Calculated properties

In4Al2PSb5 in P3m1, no. 156, biaxially strained by -3% in the (0001) plane by PET-OMat-S (machine-learned potential) → volume 31.2 Å³/atom
ordered Cs0.5Rb1.5SbF5 in Amm2, no. 38 by GGA-PBEsol → mean electron effective mass 1.16 m_e
Cs2AuBr in P4/mmm, no. 123 by SevenNet-l3i5 (machine-learned potential) → elastic constant C44 3.94 GPa, Poisson's ratio (Hill average) 0.328, longitudinal speed of sound in a polycrystal 1.966 km/s, transverse speed of sound in a polycrystal 0.994 km/s, elastic Debye temperature 94.81 K
CaZn2O3 in P6_3mc, no. 186 by HSE → theoretical smallest direct gap 2.935 eV
hexagonal cadmium telluride by r²SCAN → lattice constant a 4.631 Å, lattice constant c 7.597 Å, density 5.648 g/cm³, mean distance to the nearest neighbour 2.839 Å, mean distance from Te to its 4 nearest neighbours 2.840 Å; vs measured: a = 4.57, c = 7.47 Å, density 5.9 g/cm³ (wurtzite, 300 K)
Sn2GeS5Se in P3m1, no. 156 by TASK → theoretical band gap 0.66 eV
MoRu in P-6m2 by r2SCAN+SOC → theoretical band gap 0.00 eV; vs measured: Mo0.5Ru0.5 (alloy): band gap 0 eV (a metal, no gap)
ZrVSn in I4/mmm, no. 139 by PET-OMat-S (machine-learned potential) → bulk modulus 118 GPa
RbLiTe in P-6m2, no. 187 by WC → mean electron effective mass 0.22 m_e
ThOF2 in Pmmn by HSE → theoretical smallest direct gap 6.504 eV
Pb4SSe2Te in P4mm by HSE → theoretical band gap 0.64 eV
Sr3PbTe4 in P4/mmm by r²SCAN → mean electron effective mass 0.18 m_e
Ca2Al2Se5 in P-3m1 by rVV10 → volume 26.7 Å³/atom
La6As2PSb3 in C2/m, no. 12 by HSE12 → volume 31.8 Å³/atom
Rh2PtNiAl4 in R-3m, no. 166, shear strain of +4.5% between the [1-100] and [0001] directions by MACE-MPA-0 (machine-learned potential) → lowest optical phonon at the zone centre (negative if imaginary) 85.55 cm⁻¹
ordered SnPTe0.5Se0.5 in Imm2, no. 44 by PET-OMat-S (machine-learned potential) → formation energy 0.08 eV/atom
delafossite PdCoO2, ε_biax = +1.6% in the (10-10) plane, all other strains zero by r²SCAN (remark: without LO-TO splitting) → highest zone-center phonon frequency 674 cm-1; vs measured: unstrained PdCoO2 (delafossite, R-3m): highest zone-centre phonon 730 cm⁻¹ (single crystal)
Cs2SbOF5 in I4mm, no. 107 by GGA-PBEsol (remark: doubtful: two programs disagree under PBEsol) → volume 21.6 Å³/atom
KVCl6 in F-43m by EV93 (remark: doubtful) → mean electron effective mass 2.50 m_e
MnCo2Al in Fm-3m by AM05 → volume 11.1 Å³/atom
CrBr2Cl in P1 by r2SCAN+rVV10 (remark: doubtful) → hole mass (harmonic mean over directions) 2.742 m_e
BiInS3 in R-3, no. 148 by r²SCAN → mean electron effective mass 0.29 m_e
SrNiSi3 in Fmm2, no. 42 by GGA-PBEsol → density of states within about 0.4 eV of the Fermi level 0.304 states/eV per atom
La2GaNiO6 in R-3 by HISS (remark: doubtful: the run may have ended in a false, metastable or unconverged electronic or spin state) → density of states within about 0.2 eV of the Fermi level 0.130 states/eV per atom, spin polarisation near the Fermi level 100 %
Cu2SiO3 in Cmc2_1, no. 36, ε_biax = +1.6% in the (100) plane, all other strains zero by rVV10 → lowest optical phonon at the zone centre (negative if imaginary) 60.76 cm⁻¹
Au2SnSSe2 in Cmc2_1, no. 36 by r²SCAN → mean electron effective mass 0.50 m_e
CdMg2Zn2STe4 in Cm by GGA-PBEsol → formation energy -0.62 eV/atom
Fr2WOCl5 in I4mm, no. 107 by TM → density of states within about 0.2 eV of the Fermi level 0.481 states/eV per atom
ordered Ga0.5Al0.5N in P4/nmm, no. 129, external pressure of 4 GPa by HSE → theoretical band gap 3.52 eV
MgAl2GeN4 in I-42m, no. 121 by GGA-PBEsol (remark: without LO-TO splitting) → highest zone-center phonon frequency 715 cm-1
LiTlCl2 in Cmcm, no. 63 by r2SCAN+rVV10+SOC → theoretical band gap 3.32 eV
HgGaBr in P3m1, no. 156 by vdW-DF-cx → formation energy -0.41 eV/atom